Computed values

Experiment gives unstrained GeO2 (rutile, P42/mnm) a highest zone-centre phonon of 870 cm⁻¹ (single crystal, B2g, Raman). Calculations on tetragonal germanium dioxide (+0.8% strain applied along the [100] axis) with rigid-ion Morse (force field) (remark: without LO-TO splitting) yield a highest phonon wavenumber at q = 0 (without LO–TO splitting) of 969 1/cm.
With PET-OMat-S (machine-learned potential), we obtain for TiWCoAl in Pmmm (remark: without LO-TO splitting) a highest phonon wavenumber at q = 0 (without LO–TO splitting) of 388 1/cm.
As measured, unstrained GaN (F-43m) has a highest zone-centre phonon of 552 cm⁻¹. With SevenNet-l3i5 (machine-learned potential), we obtain for GaN (gallium nitride) in Fm-3m (same cell size and shape as AlN) (remark: without LO-TO splitting) a highest phonon wavenumber at q = 0 (without LO–TO splitting) of 352 1/cm.
As measured, Si0.5Ge0.5 (diamond-type random alloy, Fd-3m) has a highest zone-centre phonon of 490 cm⁻¹ (film, 300 K, Raman scattering). With GGA-PBEsol, we obtain for SiGe in R-3m (+1% equibiaxial strain in (0001), other strain components zero) (remark: without LO-TO splitting) a highest phonon wavenumber at q = 0 (without LO–TO splitting) of 462 1/cm.